Calculated properties

## BePbAs2 (space group R3m, rhombohedral), uniaxially strained by -3.6% along [11-20]
DFT-PBE results
electronic density of states near the Fermi level (within about 0.2 eV): 0.137 states/eV per atom
strain energy: 8.334 meV per atom
tension-positive uniaxial stress: -2.955 GPa

## 1T-tin diselenide
PBE+D3(BJ) results
lattice parameter a: 3.840 Å
cell parameter along the c axis: 6.008 Å
crystal density: 5.988 g/cm3
nearest-neighbor distance averaged over all atoms: 2.730 Å
measured: a = 3.811, c = 6.141 Å (diffraction), density = 6.01 g/cm³ (trigonal)

## Chevrel-phase NaMo6Se8, under biaxial strain of +2.4% in the (0001) plane
GFN1-xTB (tight binding) results
V/N: 21.0 Å^3/atom
measured: unstrained NaMo6Se8 (R-3): volume = 20.66 Å³/atom (300 K, diffraction)

## ordered Mg0.5Zn0.5 (space group P-6m2, hexagonal)
PET-OMAD-S (machine-learned potential) results
structural energy difference relative to the P63/mmc form: 85.32 meV per atom